Computed values

LiO (dilithium peroxide) [#62] by HSE06 → atomic volume 8.1 Å³/atom; vs observed: LiO (P63/mmc): volume = 8.37 Å³/atom (diffraction)
NiPtBi₂ intermetallic [#164], (112̄0) surface plane, d_slab = 10.7 Å by HSE06 → electron work function 4.31 eV
barium scandium bismuth oxide Ba₂ScBiO₆ [#148], neutral Li interstitial (Liᵢ), supercell of 30 atoms by r2SCAN → calculated largest energy gap near the Fermi level 1.794 eV, calculated energy gap between occupied and unoccupied states 0.000 eV
rubidium copper oxide RbCuO₂ [#15], (100) surface plane, d_slab = 9.6 Å by MACE-MPA-0 (machine-learned potential) → surface energy σ 0.59 J/m²
CaNi₃Al₂ intermetallic [#191], neutral Ca monovacancy (V(Ca)), 36-atom simulation cell, with respect to the elemental phases by HSE06 (remark: doubtful: it includes the strain energy of another functional's geometry) → formation energy 2.09 eV
molybdenum tungsten osmium telluride MoWOsTe₄ [#2] by r²SCAN+rVV10 (remark: doubtful: it includes the strain energy of another functional's geometry) → heat of formation -0.21 eV atom⁻¹
Cu₂ZnSiSe₄ (copper zinc silicon selenide) [#42] by PBEsol → CBM effective mass 0.07 mₑ
beryllium copper iodide BeCu₂I₄ [#121], neutral Be self-interstitial (Beᵢ), 35-atom simulation cell, with respect to the elemental phases by PBEsol → formation energy 1.84 eV
chalcopyrite AISe(110) [#122], d_slab = 8.6 Å by r2SCAN → ⟨dNN⟩ 2.565 Å, film thickness (nucleus to nucleus) 7.501 Å, minimum distance between any two atoms 2.496 Å
Zr₂CoZn intermetallic [#123], neutral Zn-on-Co antisite defect (Zn(Co)), supercell of 32 atoms by r2SCAN → average displacement of first-nearest-neighbor atoms away from the defect site 0.042 Å, displacement d_max of the most displaced host atom 0.055 Å
ordered Hf₀.₅Zr₀.₃₇₅Ti₀.₁₂₅(110) [#31], d_slab = 10.6 Å by r2SCAN → surface energy σ 2.03 J/m²
Ca2Ag [I4/mmm] by MACE-MPA-0 (machine-learned potential) → bulk modulus 24 GPa
TiMo₃Se₂Te₆ [#156], neutral Te monovacancy (V(Te)) (site 3 of 6), supercell of 36 atoms by r²SCAN+rVV10 → average displacement of first-nearest-neighbor atoms away from the defect site 0.226 Å, displacement d_max of the most displaced host atom 0.403 Å
PuB₁₂ (plutonium dodecaboride) [#225], (001) surface plane, d_slab = 7.4 Å by PET-OMat-S (machine-learned potential) → surface energy σ 3.36 J/m²
ordered Hf₁.₅Zr₀.₅BiP(112̄0) [#156], d_slab = 7.6 Å by PBEsol → surface energy σ 1.63 J/m²
fergusonite YNbO4 [C2/c], Te substituting for Nb, 1 in 8 by r²SCAN+D3(BJ) → energy of substitution 7.65 eV
PtPd2Ni4 [R3m], (11-20) surface, 4.0 Å film by PBEsol → electron work function 4.85 eV
L12-ordered Au₃Cu, Be-on-Au substitution (Be(Au)), 1/24 substitution by PBEsol → energy of substitution 0.16 eV
Pd₆InBi₂ intermetallic, film with its surfaces parallel to the (101̄0) planes, ca. 13 Å thick, in the ordered crystal's own setting, outermost Pd sites occupied by Zn by PBEsol → electron work function 4.16 eV
Cr₈Co intermetallic [#139], neutral Cr monovacancy (V(Cr)) (next to 2 Co and 6 Cr), 27-atom simulation cell, Co-rich chemical potentials by PBEsol → formation energy 2.35 eV
titanium indium sulfide Ti₂InS [#160], B-on-S substitution (B(S)), 1/7 substitution by r2SCAN → density of states within about 0.4 eV of the Fermi energy 0.661 states/eV per atom
Au6Cu3Ga2 [P-1] by LDA → density of states within about 0.4 eV of the Fermi energy 0.284 states/eV per atom
D03 Fe₃Ga, Ge-on-Ga substitution (Ge(Ga)), 1/8 substitution by PBEsol → energy of substitution -0.20 eV
monoclinic diarsenic tritelluride, Cd-on-As substitution (Cd(As)) (6-fold site), 1/12 substitution by MACE-MPA-0+D3(BJ) (machine-learned potential) (remark: doubtful: it relaxed to a cell whose proportions differ from the given one's by over 8%) → energy of substitution -0.31 eV